Formula	Symmetry	System	Theory	Remark	Result	lab value
SrAg2Se2	No. 139	-	N12	-	incompressibility 55 GPa	-
Sc2Ni2Ge	No. 71	ε_biax = +3% in the (010) plane	HSE06	-	density of electronic states g(E) within roughly 0.2 eV on either side of the Fermi level 0.430 states/eV per atom; strain energy 19.23 meV per atom; average in-plane stress (tensile positive) 6.378 GPa	-
InGaSbAs	No. 129	-	LDA	-	computed E_gap 0.00 eV	-
Cs4H4TeSSe2	No. 8	-	HSE06	doubtful: it relaxed to a cell whose proportions differ from the given one's by over 8%	incompressibility 9 GPa	-
Pd6Ge2Si	No. 189	-	MACE-MPA-0 (machine-learned potential)	-	G_VRH 50.41 GPa; modulus of elasticity (Hill average) 136.9 GPa; elastic stiffness constant C11 231.6 GPa; elastic stiffness constant C12 130.2 GPa; elastic stiffness constant C13 140.1 GPa; elastic stiffness constant C33 172.5 GPa	-
B2S2O9	No. 5	-	r2SCAN+D4	-	formation energy from the elements -1.82 eV/atom	-
Sr2CdAsSb	No. 36	ε_biax = +0.5% in the (010) plane	PBEsol	-	V/N 30.5 Å³/atom	-
Zr3S3Se2Te	No. 156	ε_biax = -2.4% in the (0001) plane	rVV10	-	wavenumber of the lowest-lying optical phonon at the Brillouin zone centre (negative if imaginary) 22.11 cm-1	-
ZrVInC	No. 164	-	r2SCAN+D3(BJ)	-	density of electronic states g(E) within roughly 0.2 eV on either side of the Fermi level 0.547 states/eV per atom	-
wurtzite SiC	-	ε_biax = +1.5% in the (11-20) plane	r²SCAN	-	lattice parameter a 3.106 Å; unit-cell edge length c 5.123 Å; calculated density 3.141 g/cm3; avg. NN distance rNN 1.892 Å; shortest center-to-vertex distance in the C coordination polyhedron 1.892 Å; longest C bond length in the first coordination shell 1.922 Å	unstrained SiC (2H wurtzite, P63mc): density = 3.2 g/cm³ (single crystal, X-ray density, X-ray diffraction); unstrained SiC (α, wurtzite, P63mc): a = 3.081, c = 5.039 Å
Hf2NbC3	No. 164	-	MACE-MPA-0 (machine-learned potential)	-	formation energy from the elements -0.89 eV/atom	-
HfZrCr2Mo2	No. 44	-	HSE06	-	incompressibility 205 GPa	-
ordered Hf0.25Zr0.75C	No. 8	lattice parameters set to HfZr3B4 values	HSEsol	-	density of electronic states g(E) within roughly 0.2 eV on either side of the Fermi level 0.107 states/eV per atom	-
HfSnO4	No. 65	at 3 gigapascals	r²SCAN	-	wavenumber of the lowest-lying optical phonon at the Brillouin zone centre (negative if imaginary) 117.9 cm-1; lattice thermal conductivity (κxx + κyy + κzz)/3 at room temperature 35.90 W m⁻¹ K⁻¹; directionally averaged lattice thermal conductivity at room temperature without isotope scattering 36.63 W m⁻¹ K⁻¹	-
Sr2CuO3	No. 71	ε_biax = +1.2% in the (001) plane	HSE06	-	V/N 14.7 Å³/atom	unstrained Sr2CuO3 (Immm): volume = 14.54 Å³/atom (diffraction)
Li3OBr antiperovskite	-	-	r²SCAN	-	V/N 12.4 Å³/atom	volume = 13.35 Å³/atom (diffraction)